Computed values

## Sn3HfS3Se5 (P3m1, no. 156), +2% (0001) biaxial strain, out-of-plane dimension fixed
r2SCANh results
calculated minimum vertical band gap: 1.935 eV
median optical transition energy E_med: 5.453 eV

## C10H2F4O2Te (P-1)
HSE06+D3 results
electron band mass: 1.12 mₑ

## FeCuGa2 (P4/mmm)
DFT (PBEsol) results
average DOS within approximately ±0.2 eV of the Fermi level: 0.565 states/eV per atom
mean carrier speed at the Fermi energy: 4.131 10⁵ m/s
spin polarization near the Fermi level: -37.32 %
maximum atom-resolved spin moment: 1.537 μ_B

## TiIr (P4/mmm, no. 123), uniaxially strained by +1.6% along [110]
DFT (PBEsol) results
atomic volume: 14.7 Å^3/atom
experimental value: unstrained TiIr (P4/mmm): volume 15.21 Å³/atom (diffraction)

## MgBeSnPbP4 (I-4)
evGW0@r2SCAN results
calculated energy gap: 1.22 eV

## SnReS4 (P2/m), on the lattice of SnReSe4
r2SCAN meta-GGA results
average DOS within approximately ±0.2 eV of the Fermi level: 0.365 states/eV per atom
spin polarization near the Fermi level: 31.45 %
maximum atom-resolved spin moment: 2.242 μ_B

## SrC2 (C2/m, no. 12)
DFT (PBEsol) results
min. NN distance for Sr: 2.735 Å

## C4H8N2O2Se (P-1, no. 2), P = 3 GPa
r2SCAN+D3(BJ)-ATM results
harmonic mean of the directional hole effective masses: 2.739 mₑ

## δ-NbNi3, [010]–[100] shear strain: +2.25%
HSE06 hybrid DFT results
average DOS within approximately ±0.2 eV of the Fermi level: 0.400 states/eV per atom
E_strained − E_unstrained: 0.710 meV per atom
τ: 0.889 GPa

## Sn3S2Se2Te2 (P3m1)
DFT-LDA results
average DOS within approximately ±0.2 eV of the Fermi level: 0.267 states/eV per atom

## RaCrS2 (P4/nmm, no. 129), biaxial ε∥ = +1.5%, (001) plane
DFT (PBEsol) results
atomic volume: 24.6 Å^3/atom

## CO2 (Cmce, no. 64), P = 1 GPa
rVV10 results
remark: without LO-TO splitting
highest-frequency Γ mode without LO–TO splitting: 2299 cm⁻¹
experimental value: CO2 (alpha-CO2 (cubic), Pa-3): highest zone-centre phonon 2344 cm⁻¹ (film, 65 K, infrared transmission spectroscopy)

## Cd4HgZnSe6 (P3m1)
r2SCAN meta-GGA results
remark: without LO-TO splitting
highest-frequency Γ mode without LO–TO splitting: 222 cm⁻¹

## WSSe (P3m1, no. 156), biaxial ε∥ = -0.75%, (0001) plane
N12-SX results
calculated minimum vertical band gap: 1.294 eV
experimental value: WSSe (alloy, P63/mmc): optical gap 1.77 eV (1 layer, micro-photoluminescence peak)

## WSeTe (P-3m1, no. 164)
HSE06+D3(BJ) results
calculated minimum vertical band gap: 0.909 eV

## Pt2Al3 (P-3m1), +2.4% uniaxial strain along [0001]
PET-OMat-S (machine-learned potential) results
E_strained − E_unstrained: 5.816 meV per atom
uniaxial stress (tension positive): 4.632 GPa